DFT-r2SCAN run on Pb16Ti15WO48 (space group I4mm, no. 107) (remark: the magnetic order is undecided) finished: largest local moment = 0.20 μB, magnetic polarization J = 0.01 T, magnitude of the spin polarisation P at the Fermi energy = 31 %, energy gain of the FM state over the most stable alternative spin configuration = 0.0 meV per magnetic atom
DFT-r2SCAN run on Ba3Yb4O9 (space group R3, no. 146) finished: formation energy per atom = -3.2 eV atom⁻¹
DFT-r2SCAN run on Cu2SnTeS2 (space group Cmc21) finished: ρ = 5.37 g/cm³, E_compound − E_competing phases = 53 meV/atom, cohesion energy = 3.51 eV atom⁻¹
HSE06 with spin-orbit coupling run on ordered Bi2Te1.5S1.5 (space group R3m, no. 160) finished: calculated energy gap = 0.0 eV; vs measured: Bi2Te1.5S1.5 (alloy, R-3m): band gap = 0.2 eV (ARPES at 10-80 K)